Simulation summary

At the DFT (LDA) level, the Ta-Nb-Fe compound TaNb5Fe2 (I4/mmm) shows a volume of 15.4 Å³ per atom.
According to OFR2, BaTlS6I (P-6m2) has a volume of 30.7 Å³ per atom.
At the DFT-r2SCAN level, the Pt-Au-Ag-Zn compound PtAuAgZn (P4mm) shows a volume of 15.8 Å³ per atom.
According to HSEsol, Sn5GeSi4C2 (Cm) (under biaxial strain of -2% in the (001) plane) has a volume of 20.5 Å³ per atom.
At the DFT-r2SCAN level, the Ni-Ti compound NiTi (P21/m) (+1% axial strain in the [100] direction) shows a volume of 13.6 Å³ per atom. Experiment gives unstrained NiTi (P21/m) a volume of 13.64 Å³/atom (diffraction).
According to HSE06+D3(BJ), SiSe2 (P-3m1) has a volume of 20.1 Å³ per atom. Measurements on SiSe2 (Ibam) find a volume of 28.25 Å³/atom (diffraction).
At the DFT (LDA) level, In3GaAs4 (P-4m2) shows a volume of 26.3 Å³ per atom.
At the r²SCAN+D3(BJ) level, the scandium titanium phosphide ScTiP2 (R-3m) (under 20 GPa) shows a volume of 14.7 Å³ per atom.
According to HISS, the lutetium indium selenide LuInSe2 (R3m) has a volume of 27.8 Å³ per atom.
At the PET-MAD-S 1.6+D3(BJ) (machine-learned potential) level, the tin hafnium oxide SnHfO3 (R3m) shows a volume of 14.3 Å³ per atom.
According to PET-MAD-S 1.6 (machine-learned potential), the zirconium selenide ZrSe2 (I-42d) has a volume of 33.7 Å³ per atom.
At the r²SCAN+D3(BJ)-ATM level, CuS (P63mc) shows a volume of 17.0 Å³ per atom. In experiments on CuS (P63/mmc), the volume is 17.01 Å³/atom (diffraction).
According to AM05, MgCu2GeSe4 (I-42m) has a volume of 23.2 Å³ per atom.
According to DFT-r2SCAN, the Ca-In-Ga-Al compound CaIn2GaAl (I-4m2) has a volume of 24.4 Å³ per atom.
At the PET-OMat-S (machine-learned potential) level, AlB2-type ZrB2 shows a volume of 10.3 Å³ per atom. Measurements on ZrB2 (P6/mmm) find a volume of 10.18 Å³/atom (diffraction).
At the PET-MAD-S 1.6 (machine-learned potential) level, Au3VSe4 (P-43m) (+0.75% biaxial strain in the (110) plane) shows a volume of 26.7 Å³ per atom.
According to DFT-r2SCAN, In2GeS (R-3m) has a volume of 22.5 Å³ per atom.
At the r²SCAN+SOC level, the Cu-Ag compound Cu5Ag (F-43m) shows a volume of 12.8 Å³ per atom.
At the DFT-HSE06 level, Y2TeSe (R3m) shows a volume of 26.2 Å³ per atom.
At the EAM (force field) level, the Au-Cu compound AuCu4 (I4/m) shows a volume of 12.9 Å³ per atom.
At the r²SCAN+rVV10+SOC level, TeSe3O8 (Ama2) (-3% axial strain in the [010] direction) shows a volume of 14.6 Å³ per atom.
According to LAK, NiAs-type AuSn has a volume of 25.1 Å³ per atom. Experiment gives it a volume of 22.35 Å³/atom (diffraction).
According to SOGGA, the Ta-Pt compound TaPt2 (Cmcm) has a volume of 15.7 Å³ per atom. Experiment gives it a volume of 15.90 Å³/atom (diffraction).
At the PET-MAD-S 1.6 (machine-learned potential) level, the indium gallium arsenide InGa6As7 (I-4m2) shows a volume of 23.6 Å³ per atom.
At the r²SCAN+SOC level, the scandium silicide ScSi2 (Cmcm) shows a volume of 16.8 Å³ per atom. In the lab, ScSi2 (P6/mmm) shows a volume of 15.02 Å³/atom (diffraction).
According to ωB97X, the sodium platinum oxide Na2PtO2 (P-3m1) has a volume of 17.1 Å³ per atom. Measurements on Na2PtO2 (Immm) find a volume of 13.71 Å³/atom (diffraction).
According to DFT-PBEsol, the scandium indium nitride Sc2InN3 (P-3m1) (-0.5% axial strain in the [0001] direction) has a volume of 11.6 Å³ per atom.
At the DFT-HSE06 level, MgIn2Se4 (P-42m) shows a volume of 28.9 Å³ per atom.
At the DFT-HSE06 level, the cesium sodium hydride Cs2Na3H5 (C2/m) shows a volume of 20.8 Å³ per atom.
According to MS0, the gallium aluminum phosphide GaAl2P3 (P3m1) has a volume of 20.6 Å³ per atom.
According to DFT (LDA), Al4N3P (P3m1) has a volume of 12.2 Å³ per atom.
According to DFT-r2SCAN, the Ta-Au-Co compound TaAuCo (P63/mmc) has a volume of 14.9 Å³ per atom.